DFT results

DFT-HSE06 predicts that CrTa2CN2 in I4/mmm (remark: doubtful) has a formation energy of -0.71 eV/atom.

Measurements on Cu (Fm-3m) find a bulk modulus of 139 GPa (99.90% pure). MACE-MPA-0 (machine-learned potential) gives Cu in Fm-3m a bulk modulus of 131 GPa.

DFT-PBEsol gives LiBa2AgP2 in P-6m2 an elastic Debye temperature of 295.1 K.

r²SCAN+D4 gives ordered In0.8Al0.2As0.6Sb0.4 in Imm2 (remark: doubtful: it includes the strain energy of another functional's geometry) a formation energy of -0.31 eV/atom.

WC gives VAu in P21/m (remark: doubtful) a mean Fermi velocity of 3.191 10⁵ m/s.

MACE-MPA-0 (machine-learned potential) gives Sr2Ca2Sb2Te in I4/mmm a formation energy of -0.96 eV/atom.

GW (G0W0 from PBE) gives Ga2Zn2O5 in P-3m1 a calculated band gap of 3.02 eV.

rVV10 gives pentaerythritol (C5H12O4) a calculated smallest direct gap of 4.981 eV.

DFT-r2SCAN gives Cs2SnF6 (cesium hexafluorostannate) in Fm-3m a mean electron effective mass of 0.67 m_e.

DFT-PBEsol gives CaAu2SiS4 in I222 (remark: doubtful: it relaxed to a cell whose proportions differ from the given one's by over 8%) a volume of 22.2 Å³/atom.

SevenNet-l3i5 (machine-learned potential) predicts that EuNi2Ga in P63/mmc has an elastic constant C44 of 19.46 GPa, a Poisson's ratio (Hill average) of 0.304, a longitudinal speed of sound in a polycrystal of 3.882 km/s, a transverse speed of sound in a polycrystal of 2.061 km/s and an elastic Debye temperature of 259.4 K.

In experiments on ZnS (hexagonal (C6v)), the electron mass is 0.28 m_e (single crystal). DFT-r2SCAN predicts that 10H-ZnS in P63mc has a mean electron effective mass of 0.20 m_e.

In the lab, MoGe2 (Pnma) shows a volume of 15.65 Å³/atom (diffraction). SCAN predicts that MoGe2 (molybdenum digermanide) in P6222 has a volume of 14.9 Å³/atom.

PET-OMat-S (machine-learned potential) gives PbGe3Te4 in Pm an energy relative to the R3m order of -15.16 meV/atom.

PET-OMat-S (machine-learned potential) gives CaMnTeSO8 in P3m1 a volume of 15.2 Å³/atom.

DFT (LDA) gives NbW7 in P4/mmm a density of states within about 0.2 eV of the Fermi level of 0.386 states/eV per atom.

DFT-PBEsol gives La7O5F11 in C2 a mean electron effective mass of 1.36 m_e.

OFR2 gives Co5Pd4Ni in P3m1 a density of states within about 0.2 eV of the Fermi level of 0.949 states/eV per atom, a spin polarisation near the Fermi level of -67.89 % and a largest spin moment on one atom of 1.977 μB.

DFT-r2SCAN gives HfMoWN3 in Imm2 (pressurized to 2.5 GPa) a volume of 11.1 Å³/atom.

MACE-MPA-0 (machine-learned potential) gives U2Cu2In in P4/mbm (remark: not the ground state; without LO-TO splitting) a highest zone-center phonon frequency of 209 cm-1.

Measurements on ZrTiO4 (Pbcn) find a formation enthalpy of -2024.1 kJ/mol, or -3.4964 eV/atom (298 K). DFT-PBEsol gives ordered Zr0.5Ti0.5O2 in I-4m2 a formation energy of -3.28 eV/atom.

r²SCAN+rVV10 predicts that Ta4Ni3 in P6/mmm has a volume of 14.4 Å³/atom.

DFT-PBEsol predicts that Ti4PdCu in P4/mmm has an elastic constant C33 of 177.0 GPa, an elastic constant C44 of 90.28 GPa, a Poisson's ratio (Hill average) of 0.326, a longitudinal speed of sound in a polycrystal of 5.841 km/s, a transverse speed of sound in a polycrystal of 2.970 km/s and an elastic Debye temperature of 399.7 K.

DFT-r2SCAN gives Cs2MoI6 in P-3m1 a volume of 43.3 Å³/atom.

MACE-MPA-0 (machine-learned potential) gives La2In2Ge in Cmcm a lowest optical phonon at the zone centre (negative if imaginary) of -35.25 cm⁻¹.

DFT-PBEsol gives LiVRhTl in F-43m a lowest optical phonon at the zone centre (negative if imaginary) of 166.4 cm⁻¹ and a birefringence (extraordinary less ordinary index) of 0.000.

r²SCAN+rVV10 gives Ba2CdS3 in Pnma a mean electron effective mass of 0.66 m_e.

DFT (LDA) gives ordered In2.5Ga0.5Te4 in I-4 (pressurized to 2 GPa) a calculated band gap of 0.00 eV.

SevenNet-l3i5 (machine-learned potential) gives La5As4Bi in R-3m a bulk modulus of 61 GPa.

AM05 gives CrRh2S4 in Fd-3m a density of states within about 0.4 eV of the Fermi level of 0.642 states/eV per atom and a largest spin moment on one atom of 2.848 μB.

DFT (LDA) gives AgAuNiSn in P3m1 (pressurized to 5 GPa) (remark: doubtful) a mean Fermi velocity of 5.875 10⁵ m/s.

OFR2 gives Ga3NP2 in P3m1 a volume of 17.0 Å³/atom.